Calculated properties

When diplatinum silicide (space group #139) is calculated with HSE06 (remark: doubtful: it includes the strain energy of another functional's geometry), the formation energy is -0.9 eV per atom. When it is measured, the formation enthalpy is -190 kJ/mol (298.15 K, calorimetry).

We ran PBEsol on cadmium selenide (space group #194) and found that its lattice constant a is 3.996 Å, its lattice constant c is 6.583 Å, its density is 6.982 g/cm³, its mean distance to the nearest neighbour is 2.834 Å and its mean distance from Cd to its 6 nearest neighbours is 2.834 Å. When CdSe (cadmoselite, P63mc) is measured, the density is 5.6738 g/cm³ (X-ray density).

When CaGeN (space group #129) is calculated with LDA, the volume is 15 Å³ per atom.

When IrCo2Ni2 (space group P4/m) (1 + 1 superlattice) is calculated with SevenNet-l3i5 (machine-learned potential), the shear modulus (Hill average) is 106.7 GPa, the Young's modulus (Hill average) is 278.9 GPa, the Poisson's ratio (Hill average) is 0.306, the longitudinal speed of sound in a polycrystal is 5.574 km/s, the transverse speed of sound in a polycrystal is 2.945 km/s and the elastic Debye temperature is 433.8 K.

We ran r²SCAN+D3(BJ) on NbSeS (space group #156) (4 + 4 superlattice) and found that its volume is 21 Å³ per atom.

We ran PBEsol on Zr2CN (space group #59) (2 + 2 superlattice) and found that its density of states within about 0.4 eV of the Fermi level is 0.230 states/eV per atom, its shear modulus (Hill average) is 181.7 GPa, its Young's modulus (Hill average) is 439.5 GPa, its Poisson's ratio (Hill average) is 0.209, its longitudinal speed of sound in a polycrystal is 8.382 km/s and its transverse speed of sound in a polycrystal is 5.082 km/s.

We ran r²SCAN on intermetallic YZrNi2Al (space group #44) and found that its calculated band gap is 0.0 eV.

We ran G0W0+BSE on potassium chloride and found that its binding energy of the lowest direct exciton is 1.113 eV, its energy of the lowest bright exciton is 7.299 eV and its refractive index at 589 nm with excitons is 1.583. In the lab, it shows an exciton binding energy of 900 meV (Frenkel exciton) and a refractive index of 1.4904 (sylvine, at 589.3 nm, 298 K).

When Zr2Ta2SeSTe6 (space group #156) (1 + 1 superlattice) is calculated with r²SCAN+D3(BJ), the volume is 27 Å³ per atom.

When intermetallic NbPt3 (space group #139) is calculated with PET-MAD-S 1.6 (machine-learned potential), the volume is 16 Å³ per atom. Experiment gives NbPt3 (P21/m) a volume of 15.35 Å³/atom (diffraction).

We ran PET-OMAD-S+D3(BJ) (machine-learned potential) on SrCaMo2O8 (strontium calcium molybdenum oxide) (space group #2) (2 + 2 superlattice) and found that its volume is 13 Å³ per atom.

When In2H2SeS (space group #1) (1 + 1 superlattice) is calculated with rev-vdW-DF2, the formation energy is -0.3 eV per atom.

We ran r²SCAN on IrGe (iridium germanide) (space group #62) and found that its volume is 16 Å³ per atom. Experimentally, IrGe (Pnma) has a volume of 15.37 Å³/atom (diffraction).

When intermetallic Ni3Pt (space group #139) is calculated with PBEsol, the formation energy is -0.1 eV per atom.

We ran DD-PBE0 on BaPbTi2O6 (space group P4mm) (2 + 2 superlattice) and found that its median energy of the optical transitions is 7.548 eV.

We ran PET-OMat-S (machine-learned potential) on inverse Heusler Fe2CoGe and found that its longitudinal speed of sound in a polycrystal is 6.003 km/s, its transverse speed of sound in a polycrystal is 3.122 km/s and its elastic Debye temperature is 458.6 K.